DFT results

Compound  Symmetry  lab value  Theory  Remark  Volume [Å³ per atom]
trigonal Ba₂SrFeSn₂O₉  No. 156  -  HISS  -  13.0
triclinic ZrGe₃S₂Se₆  No. 1  -  rev-vdW-DF2  -  23.1
α-elemental chromium  -  volume = 11.99 Å³/atom (diffraction)  GGA-PBEsol  -  11.1
hexagonal MgYZn  No. 189  -  PET-OMAD-S (machine-learned potential)  -  21.9
monoclinic AlInGa₁₀P₈As₄  No. 8  -  r2SCAN meta-GGA  -  21.5
trigonal Cs₂Rb₂KNaAs₂  No. 156  -  HSE06 hybrid DFT  -  40.9
monoclinic La₂Rh₂In₃  No. 12  -  MACE-MPA-0 (machine-learned potential)  -  23.8
WZ aluminium arsenide  -  AlAs (F-43m): volume = 22.67 Å³/atom (diffraction)  GGA-PBEsol  -  22.9
monoclinic Al₂Ga₂NPAs₂  No. 5  -  HSE06 hybrid DFT  -  18.5
monoclinic MnPdTe₄  No. 10  -  PET-OMat-S (machine-learned potential)  -  25.6
K2Mg2AsSb  P4mm  -  PET-OMat-S (machine-learned potential)  -  30.1
orthorhombic Ni₃P (trinickel phosphide)  No. 63  Ni3P (I-4): volume = 10.98 Å³/atom (diffraction)  PET-OMat-S (machine-learned potential)  -  11.0
trigonal Cs₃RbNa₂As₂  No. 156  -  GGA-PBEsol  -  37.8
monoclinic Mg₂Pd₂Ag₃Au₉  No. 5  -  r2SCAN meta-GGA  -  17.0
hexagonal Sc₂RuAl₃  No. 194  -  MACE-MPA-0 (machine-learned potential)  -  17.2
triclinic BiTeSe₄  No. 2  -  rVV10  -  28.8
CaSb  R3m  -  PET-OMAD-S (machine-learned potential)  -  31.8
tetragonal HfZrNb₂Sn₂  No. 107  -  r2SCAN meta-GGA  -  21.1
orthorhombic SrPtAs₂  No. 63  -  PET-OMat-S (machine-learned potential)  -  22.5
monoclinic GeN₃Br  No. 11  -  r2SCAN meta-GGA  -  18.9
YSc2N  R-3m  -  SevenNet-0 (machine-learned potential)  -  19.5
triclinic Hf₂FeCoNi₅  No. 2  -  GGA-PBEsol  -  12.3
Ta3NbC  C2/m  -  GGA-PBEsol  -  15.3
tetragonal HfNbPd  No. 129  -  MACE-MPA-0 (machine-learned potential)  -  18.3
Fe3PdPtNi2  P-1  -  GGA-PBEsol  -  12.2
orthorhombic CsPdCl₃  No. 72  -  GGA-PBEsol  -  31.0
tetragonal AcCdPO  No. 129  -  SevenNet-0 (machine-learned potential)  -  21.4
tetragonal RhNi₄Cu₄  No. 139  -  r2SCAN meta-GGA  -  11.3
monoclinic La₄PdPt₃Si₄  No. 5  -  MACE-MPA-0 (machine-learned potential)  -  22.6
monoclinic Rb₂CaSn₂Se₄  No. 12  -  SevenNet-0 (machine-learned potential)  -  33.2
CoTeO3  Pnma  -  CHGNet 0.3.0 (machine-learned potential)  not the ground state  12.3
Hf2SiGeO8  I-4m2  -  SevenNet-0 (machine-learned potential)  -  11.4